Simulation summary

In the lab, LaRh3 (R-3m) shows a volume of 18.06 Å³/atom (diffraction). Calculations on LaRh3 intermetallic (space group R-3m) with r2SCAN yield a cell volume per atom of 18.1 A^3/atom.